DFT results

- BiCsPbS$_3$ [#11]: r2SCAN+rVV10 (remark: without LO-TO splitting) highest optical phonon frequency at Γ 255 cm^-1
- HfNiZr [#69]: r2SCAN, for the best-conducting or the mean polarisation (remark: above a zero of ε1 at 0.18 eV that is too damped to count) lowest plasmon excitation energy (polarization-averaged or polarized along the best-conducting direction) 17.72 eV
- BaCu$_2$S$_2$ [#139]: r2SCAN, at 300 K with vibrations V(300 K) from r2SCAN with phonon contributions 19.56 Å³/atom; vs observed: BaCu2S2 (Pnma): volume = 19.67 Å³/atom (diffraction)
- Au$_3$Cs$_4$Pt [#187]: r2SCAN+rVV10 total magnetic moment per atom 0.00 μB per atom